PBEsol+D3 run on tetragonal Mg2HgSeTe2 (I-4m2) finished: E_f = -0.67 eV atom⁻¹
r2SCAN run on tetragonal TiRuIrAl (P4mm) finished: E_f = -1.01 eV atom⁻¹
rev-vdW-DF2 run on orthorhombic Pb3SO6 (Cmcm) finished: E_f = -1.44 eV atom⁻¹; vs experiment: Pb3SO6 (phase not stated): formation enthalpy = -344 kcal/mol, or -1.49 eV/atom (298 K)
PBEsol+D3 run on cubic AuSn3 (Pm-3m) finished: E_f = 0.02 eV atom⁻¹
LDA run on monoclinic Mg2GeSiN4 (Pc) finished: E_f = -1.33 eV atom⁻¹
PBE run on orthorhombic Mn2TaSi2 (Pbcm) finished: E_f = -0.48 eV atom⁻¹
r2SCAN run on trigonal Co2IrSi6 (P-3m1) finished: E_f = -0.44 eV atom⁻¹
PBE run on trigonal SnPb2CGe2 (P3m1) finished: E_f = 0.64 eV atom⁻¹
LDA run on monoclinic Zr2Ti2Si3Ge (Pm) finished: E_f = -0.85 eV atom⁻¹
SevenNet-l3i5 (machine-learned potential) run on monoclinic NbW6MoPt4 (Pm) finished: E_f = -0.14 eV atom⁻¹
PBE+D3(BJ) run on trigonal SnMoSSe3 (P3m1) finished: E_f = -0.34 eV atom⁻¹
PBE run on tetragonal Mg3ZnO4 (I4/mmm) finished: E_f = -2.38 eV atom⁻¹
MACE-MPA-0 (machine-learned potential) run on trigonal Pb4Ta2O9 (P-3m1) finished: E_f = -2.04 eV atom⁻¹
LDA run on GeS2 (P42/nmc) finished: E_f = -0.39 eV atom⁻¹; vs experiment: GeS2 (phase not stated): formation enthalpy = -125.4 kJ/mol (298 K)
rev-vdW-DF2 run on tetragonal CaPbCl4 (P4/nmm) finished: E_f = -1.73 eV atom⁻¹
PBEsol run on hexagonal PtGe (P63mc) finished: E_f = -0.21 eV atom⁻¹; vs experiment: PtGe (Pnma): formation enthalpy = -90.79 kJ/mol (direct synthesis calorimetry)
optB88-vdW run on trigonal PtMoSe3Te (P3m1) finished: E_f = -0.24 eV atom⁻¹
LDA run on tetragonal CsTi2CP (P4mm) finished: E_f = -0.44 eV atom⁻¹
PET-MAD-S 1.6 (machine-learned potential) run on Ge4S7Se (R3m) finished: E_f = -0.27 eV atom⁻¹
MACE-MPA-0 (machine-learned potential) run on YIn2GaAs4 (Pmm2) finished: E_f = -0.32 eV atom⁻¹
PBE run on In2GaNAs2 (Imm2) finished: E_f = -0.02 eV atom⁻¹
PBEsol run on wurtzite AlSb (P63mc) finished: E_f = -0.12 eV atom⁻¹; vs experiment: AlSb (zincblende, F-43m): formation enthalpy = -50.2 kJ/mol (300 K)
r2SCAN+D3(BJ) run on hexagonal Be3La2P4 (P-6m2) finished: E_f = -0.78 eV atom⁻¹
PBE run on trigonal MgHgO2 (P3m1) finished: E_f = -1.36 eV atom⁻¹